Calculated properties

With r2SCAN, we obtain for CaScCu2Ga2 (P-3m1) (remark: without LO-TO splitting) a top optical phonon of 249 cm⁻¹. With PBEsol, we obtain for Na2TlNbO4 (I-42m) (remark: without LO-TO splitting) a top optical phonon of 794 cm⁻¹. Calculations on Mg2Rh2P (P4/mbm) with PET-OMat-S (machine-learned potential) (remark: without LO-TO splitting) yield a top optical phonon of 378 cm⁻¹. With PBEsol, we obtain for NaO (sodium peroxide) (P6_3/mmc) (remark: without LO-TO splitting) a top optical phonon of 789 cm⁻¹. When NaO (P-62m) is measured, the highest zone-centre phonon is 793 cm⁻¹ (powder, Raman spectroscopy). With r2SCAN, we obtain for α-diplatinum silicide (remark: without LO-TO splitting) a top optical phonon of 327 cm⁻¹. Calculations on TaNi3 (Pm-3m) with HSE06 (remark: without LO-TO splitting) yield a top optical phonon of 241 cm⁻¹. With PBEsol, we obtain for CdAs2PbO6 (R3) (remark: without LO-TO splitting) a top optical phonon of 721 cm⁻¹. With SevenNet-0 (machine-learned potential), we obtain for Fe2Co3Ni (P4mm) (remark: without LO-TO splitting) a top optical phonon of 321 cm⁻¹. With PBEsol, we obtain for Mg3ZnSe4 (P4/mmm) (remark: without LO-TO splitting) a top optical phonon of 245 cm⁻¹. With PBEsol, we obtain for CsKP2O4 (C2) (remark: without LO-TO splitting) a top optical phonon of 834 cm⁻¹. Calculations on ZrMo2O8 (zirconium molybdate) (Pmn2_1) (under uniaxial strain of +1% in the [010] direction) with r2SCAN (remark: without LO-TO splitting) yield a top optical phonon of 1014 cm⁻¹. With PET-OMat-S (machine-learned potential), we obtain for SrCuPtSn2 (I-4m2) (remark: without LO-TO splitting) a top optical phonon of 176 cm⁻¹. With HSE03, we obtain for TaWGe2 (Pm) (remark: without LO-TO splitting) a top optical phonon of 274 cm⁻¹. With PBEsol, we obtain for MgIn2SnO6 (R3) (under uniaxial strain of +1% in the [1-100] direction, other dimensions fixed) (remark: without LO-TO splitting) a top optical phonon of 602 cm⁻¹. Calculations on InSe (indium monoselenide) (C2/m) (+0.75% biaxial strain parallel to (100)) with r²SCAN+D3(BJ) (remark: doubtful: it relaxed to a cell whose proportions differ from the given one's by over 8%; without LO-TO splitting) yield a top optical phonon of 221 cm⁻¹. Experiment gives unstrained InSe (gamma (layered), R3m) a highest zone-centre phonon of 227 cm⁻¹ (Raman). Calculations on AgAlSe2 (silver aluminum selenide) (P3m1) (under uniaxial strain of +1.5% in the [1-100] direction, other dimensions fixed) with HSE06 (remark: without LO-TO splitting) yield a top optical phonon of 362 cm⁻¹. With HSE06, we obtain for CaCu2SiSe4 (I-42m) (on the lattice of CaCu2SiS4) (remark: without LO-TO splitting) a top optical phonon of 492 cm⁻¹. Calculations on BeMg3Se2Te2 (Pmm2) with PBEsol (remark: without LO-TO splitting) yield a top optical phonon of 453 cm⁻¹. With MACE-MPA-0 (machine-learned potential), we obtain for RuCo2Ni2 (R-3m) (+1.6% biaxial strain parallel to (0001)) (remark: without LO-TO splitting) a top optical phonon of 245 cm⁻¹. Calculations on Sc2InAlN4 (P3m1) (under 8 GPa) with PBEsol (remark: without LO-TO splitting) yield a top optical phonon of 751 cm⁻¹. Calculations on D022 Pd3In (under uniaxial strain of +1.5% in the [110] direction) with PBEsol (remark: without LO-TO splitting) yield a top optical phonon of 206 cm⁻¹. Calculations on In3AlAsSb3 (P3m1) (lattice parameters set to Ga3AlAsSb3 values) with PBEsol (remark: without LO-TO splitting) yield a top optical phonon of 361 cm⁻¹. With PBEsol, we obtain for Li2PdGa (F-43m) (remark: without LO-TO splitting) a top optical phonon of 426 cm⁻¹. Calculations on In4AsBi3 (P-43m) with rev-vdW-DF2 (remark: without LO-TO splitting) yield a top optical phonon of 173 cm⁻¹.